DFT results

Crystal, Symmetry, experimental value, Functional, V/N [Å3/atom]
TlBF4, Pnma, volume 16.17 Å³/atom (diffraction), r²SCAN+rVV10, 14.7
Cu2TiF6, P-31m, -, r²SCAN+rVV10, 11.6